Simulation summary

Within MACE-MPA-0 (machine-learned potential), Gd$_{4}$BiSbO$_{4}$ in Pmmn, no. 59 (2:2 superlattice) is found to have an arithmetic mean of the Voigt and Reuss shear moduli of 32.62 GPa, a Hill-averaged Young's modulus of 85.32 GPa, a VRH Poisson's ratio of 0.308, a longitudinal wave velocity of the polycrystalline aggregate of 3.785 km/s, a speed of sound (shear waves, polycrystal) of 1.994 km/s and a θ$_{D}$ from the mean sound velocity of 241.7 K.
Within r2SCAN+SOC, Hf2HgN in P63/mmc is found to have a D(E) averaged from about 0.4 eV below to about 0.4 eV above E$_{F}$ of 0.326 states/eV per atom.
Within DFT (PBEsol), Nb6TeS in Pm-3 (1 + 1 superlattice) is found to have a volume of 16.8 Å³/atom.
Hf$_{2}$Sn in I4/mmm, no. 139 was studied in HSEsol, where its computed band gap equals 0.00 eV.
Within rMS-RPBEl, RbZnP in P6$_{3}$/mmc, no. 194 is found to have an enthalpy of formation of -0.37 eV/atom.
Within DFT (PBEsol), Gd$_{2}$VAsO$_{8}$ in Pmma, no. 51 (2:2 superlattice) is found to have a volume of 13.5 Å³/atom.
Within DFT-LDA, Ti6TaNb in Pmm2 (1 + 1 superlattice) (remark: doubtful: it includes the strain energy of another functional's geometry) is found to have an enthalpy of formation of 0.08 eV/atom.
WS2 in R-3m was studied in mTASK, where its D(E) averaged from about 0.4 eV below to about 0.4 eV above E$_{F}$ equals 0.346 states/eV per atom.
AuInGeSe2S2 in C2 (1 + 1 superlattice) was studied in DFT (r2SCAN), where its m$_{e}$* equals 0.14 m_e.
Within vdW-DF-cx, ordered Al$_{0.5}$Ga$_{0.5}$N in P3m1, no. 156 (1:1 superlattice) is found to have a volume of 11.1 Å³/atom.
Within PET-OMat-S (machine-learned potential), MgZnPN3 in Cm (2 + 2 superlattice) is found to have a volume of 10.9 Å³/atom.
Within DFT (PBEsol), LaAg$_{2}$In$_{2}$ in I4/mmm, no. 139 is found to have a computed band gap of 0.00 eV.
K$_{2}$TaNbO$_{6}$ in R3m, no. 160 (1:1 superlattice) was studied in hybrid DFT (HSE06) (remark: doubtful: two programs disagree under PBEsol), where its R(589 nm) equals 13.05 %, its refractive index at a wavelength of 193 nm equals 2.035 and its extinction coefficient k at 193 nm equals 1.046. In experiments on KTa0.5Nb0.5O3 (alloy), the refractive index is 2.275 (film, at 488 nm).
PdRhAl$_{4}$ in P4/nmm, no. 129 (2:2 superlattice) was studied in hybrid DFT (HSE06), where its D(E) averaged from about 0.4 eV below to about 0.4 eV above E$_{F}$ equals 0.347 states/eV per atom.
Sn$_{3}$Se in Pmm2, no. 25 was studied in hybrid DFT (HSE06) (remark: doubtful: it includes the strain energy of another functional's geometry), where its enthalpy of formation equals -0.10 eV/atom.
Within hybrid DFT (HSE06), ZrTiO4 in Pmma (2 + 2 superlattice) is found to have a mean Zr–neighbor distance (6 nearest neighbors) of 2.078 Å.
AlB2-type yttrium diboride was studied in DFT (PBEsol), where its computed band gap equals 0.00 eV. In experiments on it, the band gap is 0 eV (metallic, no gap).
MgAsP in C222, no. 21 (2:2 superlattice) was studied in SG4, where its θ$_{D}$ from the mean sound velocity equals 265.4 K.
Al2SbAs in P-421m (2 + 2 superlattice) was studied in PBEsol+D3(BJ) (remark: doubtful), where its m$_{e}$* equals 0.25 m_e.
CaMgPb$_{2}$P$_{4}$ in I$\bar{4}$, no. 82 (3:3 superlattice) was studied in DFT (r2SCAN), where its volume equals 28.7 Å³/atom.
Within EV93, Cd$_{2}$MgSe$_{2}$Te in Imm2, no. 44 is found to have a harmonic average of the effective mass of holes over crystal directions of 0.382 m_e.
ZrScCu$_{2}$Si$_{2}$ in Pmn2$_{1}$, no. 31 (2:2 superlattice) was studied in DFT (r2SCAN), where its mean Sc–neighbor distance (16 nearest neighbors) equals 3.037 Å.
Within DFT (r2SCAN), ZrTiSi4 in Amm2 (1 + 1 superlattice) is found to have a computed band gap of 0.00 eV.
Mn$_{2}$Cu$_{5}$Ni$_{5}$ in Pmc2$_{1}$, no. 26 (2:2 superlattice) was studied in MACE-MPA-0 (machine-learned potential), where its B$_{0}$ equals 142 GPa.
Within DFT (r2SCAN), Ta$_{2}$Zr$_{2}$In$_{2}$AlGa in P4mm, no. 99 (2:2 superlattice) is found to have an enthalpy of formation of -0.26 eV/atom.
rock salt lead(II) sulfide was studied in DFT (PBEsol), where its longitudinal wave velocity of the polycrystalline aggregate equals 3.675 km/s, its speed of sound (shear waves, polycrystal) equals 2.070 km/s and its θ$_{D}$ from the mean sound velocity equals 232.3 K. In experiments on it, the longitudinal speed of sound is 3460 m/s, or 3.46 km/s (NaCl type), the transverse speed of sound is 1910 m/s (NaCl type) and the Debye temperature is 229 K (rock salt, 300 K).
NiPtZn6 in P4/mmm (1 + 1 superlattice) was studied in DFT (r2SCAN), where its volume equals 13.3 Å³/atom.
Within hybrid DFT (HSE06), LiCuAl2S4 in I-4 is found to have a computed band gap of 3.69 eV.
ZnSnTe2 in P-3m1 (3 + 3 superlattice) was studied in DFT (PBEsol), where its D(E) averaged from about 0.4 eV below to about 0.4 eV above E$_{F}$ equals 0.257 states/eV per atom.
Within PET-OMAD-S (machine-learned potential), Pt$_{2}$Cu$_{3}$Au$_{3}$ in P2/m, no. 10 (1:1 superlattice) is found to have an enthalpy of formation of -0.07 eV/atom.
Within PET-OMAD-S (machine-learned potential), zinc blende silicon carbide is found to have a volume of 10.3 Å³/atom. In the lab, it shows a volume of 10.35 Å³/atom (diffraction).
A sheet of tantalum diselenide (two monolayers in the same orientation, selenium above tantalum) was studied in r2SCAN+rVV10, where its D(E) averaged from about 0.2 eV below to about 0.2 eV above E$_{F}$ equals 0.556 states/eV per atom.